Calculated properties

Task: estimate the r²SCAN result for Y2TaN3O in Immm.
Answer: calculated band gap 0.58 eV

Q: What does MS1 give for Fe4Co3NiB4 in Amm2?
A: The magnetic moment is 1.11 Bohr magnetons per atom.

Task: estimate the HSE06 result for NiO in R-3m (-0.75% uniaxial strain along [1-100]) (remark: doubtful).
Answer: directional harmonic mean hole mass ⟨1/mh*⟩⁻¹ 0.891 m_0
As measured, unstrained NiO (rocksalt, Fm-3m) has a hole mass of 6 m_e.

Q: What does SCAN give for MoCl3 in Pm-3m (at 1 GPa)?
A: The reflectivity R(λ = 589 nm) is 27.72 %, the n(589 nm) is 0.361, the 589 nm extinction coefficient is 0.383 and the n(193 nm) is 2.121.

Task: estimate the PBEsol result for Ru2NiSnSi2 in P4/mmm.
Answer: elastic stiffness coefficient c33 300.5 GPa, elastic stiffness coefficient c44 48.26 GPa, ν (Hill average) 0.363, vL (polycrystal) 5.615 km/s, polycrystalline transverse sound velocity 2.602 km/s and elastic Debye temperature θD 367.7 K

Task: estimate the AM05 result for RuCu2 in Cmcm.
Answer: DOS within ~0.2 eV of EF 0.991 states/eV per atom

Task: estimate the LDA result for Co3Pd in Pmmn (remark: doubtful: it includes the strain energy of another functional's geometry).
Answer: ΔHf 0.07 eV/atom

Task: estimate the r²SCAN result for LiLuPtGe in F-43m.
Answer: bulk modulus K 113 GPa

Task: estimate the r²SCAN result for NbW4Mo5 in P4/mmm (+2% uniaxial strain along [001]).
Answer: mean transverse strain ε_trans -0.463 %

Q: What does PET-OMat-S (machine-learned potential) give for Rh5Cu2 in Immm?
A: The bulk modulus K is 213 GPa.

Task: estimate the PET-MAD-S 1.6 (machine-learned potential) result for Sn3GePb10 in R3m.
Answer: elastic stiffness coefficient c44 11.08 GPa, ν (Hill average) 0.338, vL (polycrystal) 2.607 km/s, polycrystalline transverse sound velocity 1.291 km/s and elastic Debye temperature θD 127.5 K

Q: What does PBEsol give for Bi2Ge2S7 in C2/m?
A: The median optical transition energy is 2.970 eV.

Q: What does MACE-MPA-0 (machine-learned potential) give for LiGaO2 in R-3m?
A: The V/N is 11.3 Å³ per atom.
In experiments on LiGaO2 (Pna21), the volume is 10.75 Å³/atom (diffraction).

Task: estimate the SevenNet-0 (machine-learned potential) result for AlTi4W5 in P4/mmm (remark: doubtful: it relaxed to a cell whose proportions differ from the given one's by over 8%; without LO-TO splitting).
Answer: top zone-centre optical mode 330 cm^-1

Q: What does r2SCAN+SOC give for HfRh5 in Cmmm?
A: The DOS within ~0.2 eV of EF is 1.083 states/eV per atom.

Q: What does MACE-MPA-0 (machine-learned potential) give for CoNiSi4 in Pmmn?
A: The V/N is 13.2 Å³ per atom.

Q: What does r²SCAN give for PbCd3S3Te in R3m?
A: The V/N is 29.5 Å³ per atom.

Task: estimate the SevenNet-l3i5 (machine-learned potential) result for Sr2Ru4CuSb3 in P-4m2.
Answer: ΔHf -0.26 eV/atom

Task: estimate the MACE-MPA-0 (machine-learned potential) result for PbAs2O6 in P-31m.
Answer: V/N 13.3 Å³ per atom

Task: estimate the PBEsol result for MoCrIr6 in P4/mmm (-1.5% uniaxial strain along [100]).
Answer: cell length c 3.840 Å, mass density 19.57 g/cm3, mean distance to the closest neighbouring atom 2.652 Å, shortest Mo–neighbor distance in the first coordination shell 2.660 Å, longest center-to-vertex distance in the Mo coordination polyhedron 2.706 Å and mean transverse strain ε_trans 0.326 %

Q: What does PBEsol give for Bi2YInO6 in Pc (-1.2% biaxial strain in the (001) plane)?
A: The V/N is 14.4 Å³ per atom.

Task: estimate the PBE0 result for Li3PSe4 in Pmn21.
Answer: V/N 23.2 Å³ per atom

Q: What does SevenNet-l3i5 (machine-learned potential) give for Y8Au in P-62m?
A: The elastic stiffness coefficient c44 is 12.81 GPa, the ν (Hill average) is 0.368, the vL (polycrystal) is 3.353 km/s, the polycrystalline transverse sound velocity is 1.530 km/s and the elastic Debye temperature θD is 163.6 K.

Task: estimate the WC result for Heusler Co2MnGa in Fm-3m.
Answer: DOS within ~0.2 eV of EF 0.551 states/eV per atom, average band velocity magnitude at EF 1.913 10⁵ m/s, spin polarisation near the Fermi level 76.88 % and largest single-site spin moment (m_max) 2.597 μB
When it is measured, the ordered moment is 3 μB (L21, for Mn).

Q: What does MACE-MPA-0 (machine-learned potential) give for TiSiO4 in I-4m2?
A: The softest optical mode frequency at q = 0 (negative if unstable) is 231.2 cm^-1.

Q: What does r²SCAN give for RbCl3 in R-3m?
A: The ΔHf is -1.16 eV/atom.

Q: What does r²SCAN give for Ti2Cu2Co2ZnAl in P-4m2?
A: The mass density is 7.126 g/cm3, the mean distance to the closest neighbouring atom is 2.525 Å, the lattice parameter a is 4.148 Å, the cell length c is 5.866 Å and the average of the 8 shortest interatomic distances from the Cu site is 2.540 Å.

Q: What does r²SCAN give for Cd2CoC10N4O8H14Cl4 in P-1?
A: The Voigt–Reuss–Hill shear modulus is 8.09 GPa, the E_Hill is 21.42 GPa, the largest single-site spin moment (m_max) is 2.672 μB, the ν (Hill average) is 0.324, the vL (polycrystal) is 3.648 km/s and the polycrystalline transverse sound velocity is 1.862 km/s.

Task: estimate the SOGGA11 result for Zr3Ga4 in Immm.
Answer: DOS within ~0.2 eV of EF 0.486 states/eV per atom

Task: estimate the HSE06+D3(BJ) result for C10H10F6IN2P in C2/m (-1.5% biaxial strain in the (100) plane, other dimensions held) (remark: doubtful).
Answer: directional harmonic mean hole mass ⟨1/mh*⟩⁻¹ 1.542 m_0

Q: What does r2SCAN+D3(BJ) give for TaTi3Se6Te2 in P-6m2?
A: The DOS within ~0.4 eV of EF is 0.621 states/eV per atom.

Task: estimate the MACE-MPA-0 (machine-learned potential) result for Hf4InC2As in P-6m2.
Answer: ΔHf -0.87 eV/atom